{"formula": "CsAlTiO4", "sg": "Imm2", "xc": "DFT (r2SCAN)", "volume [Å³/atom]": 18}
{"formula": "Ca6O8Th", "sg": "Fm-3m", "xc": "DFT (r2SCAN)", "volume [Å³/atom]": 15}
{"formula": "O13Sr5Ti5", "sg": "P4/m", "xc": "DFT (r2SCAN)", "volume [Å³/atom]": 13}
{"formula": "Ag2BeS4Sn", "sg": "I-42m", "xc": "DFT (r2SCAN)", "volume [Å³/atom]": 21}
{"formula": "MgInAlTe4", "sg": "I-4", "xc": "DFT (r2SCAN)", "volume [Å³/atom]": 34}
{"formula": "ilmenite-type calcium metaplumbate", "xc": "r2SCAN+U", "volume [Å³/atom]": 14}
{"formula": "shandite-type Ni3S2Tl2", "xc": "r2SCAN+rVV10", "volume [Å³/atom]": 17}
{"formula": "GeSnZr", "sg": "Cmcm", "xc": "DFT (r2SCAN)", "volume [Å³/atom]": 21}
{"formula": "Au3Pd4", "sg": "R-3m", "xc": "DFT-PBEsol", "volume [Å³/atom]": 16}
{"formula": "potassium neodymium tungstate", "sg": "C2/m", "experiment": "volume = 13.91 Å³/atom (diffraction)", "xc": "hybrid DFT (HSE06)", "volume [Å³/atom]": 14}
{"formula": "MnO6Pt3", "sg": "Cmmm", "xc": "r2SCAN+U", "volume [Å³/atom]": 11}
{"formula": "cobalt(II) telluride", "sg": "P6_3/mmc", "xc": "r2SCAN+rVV10", "volume [Å³/atom]": 18}